## tetragonal lead titanate (space group P4mm), at 10 GPa
DFT (PBE) results
volume: 12.0 Å³ per atom
experimental value: PbTiO3 (P4mm) at ambient pressure: volume = 12.66 Å³/atom (90 K, diffraction)

## niobium, at 12 GPa
DFT (PBEsol) results
lattice constant a: 3.211 Å
density: 9.322 g/cm³
mean distance to the nearest neighbour: 2.781 Å
shortest distance from Nb to its first shell of neighbours: 2.781 Å
longest distance from Nb to its first shell of neighbours: 2.781 Å
change in volume: -5.698 %
experimental value: Nb (Im-3m) at ambient pressure: a = 3.3 Å (293 K, X-ray diffraction); Nb (bc cubic, Im-3m) at ambient pressure: density = 8.57 g/cm³ (293 K)

## LaIr2 (space group Fd-3m)
PW91 results
theoretical band gap: 0.00 eV
experimental value: band gap = 0 eV (a metal, no gap)

## Sc2InN3 (space group I4/mmm), +1.5% biaxial strain in the (001) plane, other dimensions held
DFT-LDA results
remark: doubtful
hole mass (harmonic mean over directions): 0.371 m_e

## Mo3ZrN4 (space group P-6m2)
r2SCAN meta-GGA results
formation energy: -0.62 eV per atom

## ScInN2 (space group R3m), at 2.5 GPa
DFT-LDA results
electron effective mass: 0.21 electron masses

## AlP3N4 (space group P-43m)
MS2 results
theoretical band gap: 0.00 eV

## 4H-Ag (space group P63/mmc), -4.5% biaxial strain in the (0001) plane, other dimensions held
DFT (PBE) results
density of states within about 0.2 eV of the Fermi level: 0.267 states/eV per atom
mean Fermi velocity: 13.99 10⁵ m/s
mean in-plane stress, positive in tension: -13.98 GPa